[r2SCAN+rVV10] Sr2PaP3 in C2/m (remark: without LO-TO splitting): highest phonon wavenumber at q = 0 (without LO–TO splitting) = 306 cm⁻¹
[r2SCANh] IrTa3O9 in P63, No. 173 (remark: without LO-TO splitting): highest phonon wavenumber at q = 0 (without LO–TO splitting) = 913 cm⁻¹
[r2SCANh] HgZn3Si4As8 in P-4 (remark: without LO-TO splitting): highest phonon wavenumber at q = 0 (without LO–TO splitting) = 422 cm⁻¹
[r2SCAN meta-GGA] lithium niobite (LiNbO2) (remark: without LO-TO splitting): highest phonon wavenumber at q = 0 (without LO–TO splitting) = 715 cm⁻¹
[r2SCAN+U] Sr2CuO3 in Immm (remark: without LO-TO splitting): highest phonon wavenumber at q = 0 (without LO–TO splitting) = 536 cm⁻¹
[r2SCAN meta-GGA] RhVO4 (rhodium vanadate) in I41md, No. 109 (remark: without LO-TO splitting): highest phonon wavenumber at q = 0 (without LO–TO splitting) = 809 cm⁻¹
[B3LYP] In3TaSe4 in I-43m, No. 217 (remark: without LO-TO splitting): highest phonon wavenumber at q = 0 (without LO–TO splitting) = 269 cm⁻¹
[HSE06 hybrid DFT] ordered Hf0.3Ti0.7O2 in P21/c, No. 14 (remark: without LO-TO splitting): highest phonon wavenumber at q = 0 (without LO–TO splitting) = 823 cm⁻¹
[PBE0] HfO2 (hafnium oxide) in I4/m, No. 87 (remark: without LO-TO splitting): highest phonon wavenumber at q = 0 (without LO–TO splitting) = 768 cm⁻¹ [experimental value: HfO2 (P21/c): highest zone-centre phonon 773 cm⁻¹ (Raman scattering)]
[r2SCANh] wurtz-stannite Ag2CdGeS4 (remark: without LO-TO splitting): highest phonon wavenumber at q = 0 (without LO–TO splitting) = 396 cm⁻¹
[r2SCAN+rVV10] SrPo2O2(BO3)2 in R-3m, No. 166 (remark: without LO-TO splitting): highest phonon wavenumber at q = 0 (without LO–TO splitting) = 1373 cm⁻¹
[r2SCAN meta-GGA] SrHf15O31 in P1 (remark: without LO-TO splitting): highest phonon wavenumber at q = 0 (without LO–TO splitting) = 792 cm⁻¹